First-principles data

crystal  space group  system  theory  remark  calculated band gap E_g [eV]  experiment
In2AsN  #115  biaxially strained by -2% in the (001) plane  r2SCAN+rVV10  -  0.00  -
FePt  Pm-3m  -  LAK  not the ground state  0.00  FePt (P4/mmm): band gap = 0 eV (metallic, no gap)
Si2CO6  #21  -  r2SCAN meta-GGA  -  6.68  -
stannite Cu2CdSnSe4  I-42m  +3% uniaxial strain along [110]  optB86b-vdW  -  0.00  unstrained Cu2CdSnSe4 (I-42m): band gap = 0.96 eV
Sn4SSe3  #6  -  B3LYP  -  1.69  Sn4SSe3 (alloy, Pnma): band gap = 0.99 eV (77 K)
Bi3Tl2Pt4Br3  -  2D sheet, constrained to the Pt4Tl2Bi3I3 lattice  r2SCAN meta-GGA  -  1.39  -
millerite (NiS)  #160  -  DFT-LDA  -  0.00  NiS (hexagonal NiAs-type, low-temperature phase, P63/mmc): band gap = 0.15 eV (single crystal, optical reflectivity)
NbSe2  -  2D sheet, in-plane ε_xx = ε_yy = -2.4%  GGA-PBE  -  0.00  -
Sb2Se3  #62  biaxially strained by +1% in the (100) plane  PBE0@PBE  -  1.90  unstrained Sb2Se3 (orthorhombic, Pnma): band gap = 1.2 eV (0 K, approximate)
K2Rb2Se3S3  #8  -  PW91  -  0.72  -
NbTaS4  #187  ε_biax = +2.4% in the (0001) plane, all other strains zero  DFT-LDA  -  0.00  -
ZnMgO2  #123  biaxially strained by -3% in the (001) plane  GGA-PBEsol  -  1.65  ZnMgO2 (alloy, P63mc): band gap = 4.5 eV (film)